formula	symmetry	system	method	remark	result	measured
ordered InSe$_{0.75}$S$_{0.25}$	P3m1, No. 156	-	MACE-MPA-0+D3(BJ) (machine-learned potential)	-	bulk modulus 27 GPa	-
Pt3 Sc1	Pm$\bar{3}$m, No. 221	same cell size and shape as YPt$_3$	MACE-MPA-0 (machine-learned potential)	without LO-TO splitting	highest zone-center phonon frequency 162 cm⁻¹	-
ε-FeSi	P213	-	r2SCAN	-	Poisson's ratio (Hill average) 0.222; longitudinal speed of sound in a polycrystal 8.473 km/s; transverse speed of sound in a polycrystal 5.068 km/s; elastic Debye temperature 758.1 K	Debye temperature 690 K (from elastic constants, ultrasonic elastic constants)
Ag1 Cd1 Mg2	Fm$\bar{3}$m, No. 225	-	PBEsol	-	density of states within about 0.2 eV of the Fermi level 0.275 states/eV per atom; mean Fermi velocity 12.62 10⁵ m/s; shear modulus (Hill average) 23.38 GPa; Young's modulus (Hill average) 62.39 GPa; elastic constant C11 71.27 GPa; elastic constant C12 58.53 GPa	-
Co2 Ru1 Si6	I4/mmm, No. 139	-	RPBE	-	formation energy -0.36 eV per atom	-
Ba2 Nb1 S6 Ti1	P$\bar{3}$m1, No. 164	-2.4% uniaxial strain parallel to [1$\bar{1}$00]	PBEsol	-	lattice constant a 6.635 Å; lattice constant c 5.698 Å; density 4.569 g/cm³; mean distance to the nearest neighbour 2.605 Å; shortest distance from Ba to its first shell of neighbours 3.311 Å; longest distance from Ba to its first shell of neighbours 3.430 Å	-
Ag (elemental silver)	C2/m, No. 12	-2.4% isotropic strain within the (001) plane	SCC-DFTB (tight binding)	-	calculated band gap 0.00 eV	unstrained Ag (phase not stated): band gap 0 eV (a metal, no gap)
ordered Cd$_{0.5}$Zn$_{0.5}$S$_{0.5}$Se$_{0.5}$	P3m1, No. 156	-	PBE+D3(BJ)	-	mean electron effective mass 0.11 electron masses	-